crystal  symmetry  system  method  remark  result  measured
rhombohedral As  -  +2% uniaxial strain parallel to [1-100]  PET-OMAD-S+D3(BJ) (machine-learned potential)  doubtful: it relaxed to a cell whose proportions differ from the given one's by over 8%  energy relative to the unstrained cell 2.436 meV/atom; uniaxial stress, positive in tension 1.980 GPa  -
InAlB2Sb4  I-42m  -  WC  doubtful: it includes the strain energy of another functional's geometry  energy of formation 0.34 eV per atom  -
ScB2C  Pmma  -  r²SCAN  -  energy of formation -0.54 eV per atom  -
SnTe2  Pa-3  (111) plane strained biaxially by +3%, remaining dimensions unchanged  HLE17  -  computed band gap 0.46 eV  -
Mg2LaSmCu4  P-6m2  -  GGA-PBEsol  -  spin polarisation near the Fermi level 65.22 %; largest spin moment on one atom 5.508 μB  -
Ba2MgSeO6  Fm-3m  (001) in-plane biaxial strain of -1.2%  MACE-MPA-0 (machine-learned potential)  -  volume 13.0 Å³ per atom  -
PbFe4As10O22  P-1  (001) in-plane biaxial strain of -0.5%  r²SCAN+rVV10  not the ground state  lattice constant a 9.755 Å; lattice constant b 10.30 Å; lattice constant c 11.92 Å; density 4.715 g/cm³; mean distance to the nearest neighbour 1.818 Å; shortest distance from Pb to its first shell of neighbours 2.526 Å  PbFe4As10O22 (P-1): a = 10.41, b = 11.95, c = 9.86 Å (X-ray diffraction, on the paper's own axes); unstrained PbFe4As10O22 (ludlockite, P-1): density 4.4 g/cm³ (measured specific gravity)
TlPbI3  Cmcm  (001) in-plane biaxial strain of +2.4%  LAK  -  mean electron mass 0.41 electron masses  -
P2S3  P21/m  -  r²SCAN+D4  -  volume 20.3 Å³ per atom  -
L12 VCo3  -  (111) in-plane biaxial strain of +3%  SCAN  -  density of states within about 0.2 eV of the Fermi level 0.642 states/eV per atom; mean Fermi velocity 3.012 10⁵ m/s  -
Ca2Al3GaSe8  Pm  -  N12  -  energy of formation -1.05 eV per atom  -
Sc4S2TeSeCl4  Cm  -  rev-vdW-DF2  -  hole mass (harmonic mean over directions) 0.619 m_e  -